Simulation summary

PET-OMAD-S (machine-learned potential) predicts that Zr4W4Al3Ga in No. 38 has a ΔHf of -0.22 eV atom⁻¹.

r2SCAN meta-GGA gives RbHS in Cmcm (+2% biaxial strain in the (001) plane) a longest S bond length in the first coordination shell of 1.347 angstrom and a lattice strain perpendicular to the (001) planes of -1.361 %.

DFT (PBEsol) predicts that NaH2SI in No. 51 has a speed of sound (shear waves, polycrystal) of 1.364 km s⁻¹ and a θD from the mean sound velocity of 159.1 K.

HSE06 hybrid DFT gives SnZnTe2 in No. 156 (remark: doubtful: it includes the strain energy of another functional's geometry) a ΔHf of -0.31 eV atom⁻¹.

HSE06 hybrid DFT predicts that luzonite-type InGa3N4 (under uniaxial strain of +1% in the [110] direction) has a calculated minimum direct energy gap of 2.092 eV. Experimentally, InGa3N4 (alloy, P63mc) has a band gap of 2.55 eV (film, 105 nm, 295 K, optical transmission).

HLE17 predicts that MgZn2As2 in No. 164 (in the unit cell of MgZn2P2) has a calculated energy band gap of 0.71 eV.

Stillinger-Weber (force field) gives Hg5SSeTe3 in No. 160 a bulk modulus B of 48 GPa.

DFT-LDA predicts that In2PbBr6 in No. 146 has a mean atomic volume of 33.0 Å³ per atom.